Simulation summary

- silver gallium telluride [R-3m, #166]: DFT (LDA) average DOS within approximately ±0.2 eV of the Fermi level 0.517 states/eV per atom, mean Fermi speed 7.500 10⁵ m/s
- Mg6SeTe5 [R3]: DFT (LDA) volume 31.8 Å^3/atom
- NaZnTeH [R-3m]: DFT-PBEsol B0 28 GPa
- cubic boron arsenide, uniaxial [001] strain of -1.5%: HISS (remark: without LO-TO splitting) ω_max(Γ) 749 cm⁻¹; vs observed: unstrained BAs (zinc blende, F-43m): highest zone-centre phonon = 698 cm⁻¹ (single crystal, 294 K, Raman spectroscopy)
- TiNaKF6 [P312, #149], biaxial ε∥ = +1%, (10-10) plane: GW (G₀W₀@r2SCAN) theoretical direct band gap 9.938 eV
- ferroelectric lithium tantalate: DFT-HSE06 theoretical direct band gap 5.447 eV; vs observed: smallest direct gap = 4.9 eV (298 K)
- Sn2AgYS4 [P2/m, #10], uniaxial [001] strain of -1%: DFT-PBEsol volume 22.2 Å^3/atom
- AgBaI2Br [C2, #5]: DFT-r2SCAN average nearest-neighbor distance for iodine atoms 2.857 Å, average nearest-neighbor distance for bromine atoms 2.706 Å
- CuSrP [F-43m, #216]: DFT-PBEsol volume 22.4 Å^3/atom
- ordered Zr2As0.25P0.75 [I4mm, #107]: DFT-PBEsol B0 143 GPa
- GaPt2Ag4Si [P-6m2, #187], lattice fixed to that of Mg4Pt2GaSi: DFT-PBEsol room-temperature resistivity 38.4 μΩ-cm
- LaPd2Ga [P63/mmc]: DFT-r2SCAN basal-plane resistivity due to electron-phonon scattering at 300 K 17.35 μΩ-cm, phonon contribution to the c-axis resistivity at 300 K 44.64 μΩ-cm, EPC constant λ 0.436, electron MFP at 300 K 6.372 nm
- Ta3Sb2 [R-3m, #166]: DFT-PBEsol volume 20.7 Å^3/atom
- Ta3Mo5 [Amm2]: TM volume 16.3 Å^3/atom
- InGa3AsBi3 [R3m, #160]: DFT-r2SCAN (remark: without LO-TO splitting) ω_max(Γ) 236 cm⁻¹
- barium pernitride [I4/mmm, #139]: rVV10 volume 18.6 Å^3/atom; vs observed: BaN2 (C2/c): volume = 18.39 Å³/atom (295 K, diffraction)
- Zn2Cd2CaTe5 [Imm2, #44]: DFT-PBEsol hole effective mass mh* harmonically averaged over directions 0.603 m_e
- ScLu3S3O4 [Amm2, #38]: r2SCAN+D3(BJ)-ATM (remark: doubtful: it includes the strain energy of another functional's geometry) enthalpy of formation -3.16 eV/atom
- AgAlO2 [Pna21], -3.6% biaxial strain in the (001) plane: vdW-DF3-opt1 theoretical energy gap 0.91 eV; vs observed: unstrained AgAlO2 (Pna21): band gap = 2.83 eV
- Al2CuNiPt2Ti2 [P-4m2, #115], at p = 2.5 GPa: DFT-r2SCAN lowest optical phonon frequency at Γ (imaginary shown as negative) 30.22 cm⁻¹
- ordered In0.5Al1.5NAs [P3m1, #156], (11-20) biaxial strain, ε∥ = +1%, ε⊥ = 0: DFT-PBEsol average DOS within approximately ±0.2 eV of the Fermi level 0.093 states/eV per atom, strain energy 2.507 meV/atom, mean biaxial stress (tension positive) 2.232 GPa
- TaLi7O6 [R3, #146], biaxial ε∥ = +2.4%, (0001) plane: HSE06+BSE lowest direct exciton binding energy 1.876 eV, E_opt (first bright exciton) 4.217 eV, refractive index at 589 nm including excitonic effects 2.002
- CuHf2H2 [I4/mmm, #139], lattice fixed to that of Hf2PdH2: DFT-r2SCAN product of resistivity and electron mean free path along the c direction 12.30 10⁻¹⁶ Ω m²
- GaAl2NP2 [P3m1], +0.5% biaxial strain in the (0001) plane: DFT-HSE06 strain energy 0.267 meV/atom, mean biaxial stress (tension positive) 0.785 GPa
- Mg2BeZnSe4 [I-42m]: DFT (LDA) volume 22.0 Å^3/atom
- Zr2HfS6 [C2/m, #12]: AM05 hole effective mass mh* harmonically averaged over directions 0.664 m_e
- SnSi2 [I-4m2], at 2 GPa: DFT-PBEsol lowest optical phonon frequency at Γ (imaginary shown as negative) 57.46 cm⁻¹, direction-averaged lattice contribution to the thermal conductivity at 300 K 37.42 W/(m·K), 300 K lattice thermal conductivity (LTC) transverse to the c axis 41.81 W/(m·K), κl,avg (300 K, no isotope scattering) 41.16 W/(m·K)
- AlB2-type yttrium diboride: DFT-HSE06 average DOS within approximately ±0.4 eV of the Fermi level 0.241 states/eV per atom
- Ge3BiGaTe6 [R3m]: r2SCAN+rVV10 volume 28.6 Å^3/atom
- Al4Se3SCl4 [P3m1]: rVV10 volume 25.6 Å^3/atom
- Ta2Mg4O9 [P63/m, #176]: DFT-HSE06 theoretical direct band gap 5.996 eV
- ScZrTaO6 [P42nm], +2.4% biaxial strain in the (001) plane, other dimensions held: DFT-r2SCAN lowest optical phonon frequency at Γ (imaginary shown as negative) 49.42 cm⁻¹